Calculated properties

Formula & Symmetry & Functional & Volume [Å3/atom] & experimental value \\
\hline
Ta$_3$VZr$_4$C$_4$N$_4$ & P3m1, #156 & SevenNet-l3i5 (machine-learned potential) & 12.0 & - \\
GeSi$_2$O$_6$ & C2, #5 & PBEsol & 13.1 & - \\
NbGeCSi & P3m1, #156 & PET-OMAD-S (machine-learned potential) & 16.1 & - \\
δ-tungsten carbide & - & PBE & 10.5 & volume = 10.38 Å³/atom (diffraction) \\